DFT results

Crystal; Symmetry; Case; Method; Remark; Result; measured
orthorhombic ordered Ni2Ge0.5Si0.5; Pmn2_1; -; r²SCAN; -; "G 58 GPa; Young modulus 160 GPa"; -
cubic Ga5O12Y3; Ia-3d; -; r²SCAN; -; cell volume per atom 11.6 A^3/atom; volume = 11.55 Å³/atom (diffraction)
rhombohedral CoY; R-3m; -; r2SCAN+rVV10, harmonic; -; "r2SCAN wavenumber of the lowest Γ-point optical phonon (negative when imaginary) 98 1/cm; r2SCAN maximum zone-center phonon frequency without the nonanalytic correction 320 1/cm; lowest r2SCAN vibrational frequency among modes that double the unit cell (negative for an imaginary mode) 34 1/cm; largest-magnitude imaginary frequency in the r2SCAN phonon spectrum (shown as negative, 0 if none) 0 1/cm; maximum phonon wavenumber at the r2SCAN level 320 1/cm; average phonon frequency (r2SCAN) 156 1/cm"; -
orthorhombic Be3MgTe4; Pmn2_1; Sb incorporated on the Te sublattice (Sb_Te); the study of a defect (r2SCAN, against HSE06's band edges, with one trapped carrier's self-interaction removed); -; defect formation energy for a midgap Fermi level, minimized over the allowed atomic chemical potentials 0.38 eV; -
tetragonal Al20Ni11Ru11Te2; P-4m2; -; r²SCAN; the magnetic order is undecided; magnetization M 0.00 μ_B/atom; -
rhombohedral Rh7Ru5; R-3m; -; r²SCAN; -; magnetization M 0.00 μ_B/atom; -
orthorhombic BiO3Sb (001) surface; Pna2_1; -; r²SCAN; may be polar; surface energy 0.29 J m⁻²; -
triclinic CoLa3O12SrTi3; P1; neutral O vacancy (V_O), oxygen chemical potential at its upper limit; r²SCAN; -; formation enthalpy 5.58 eV; -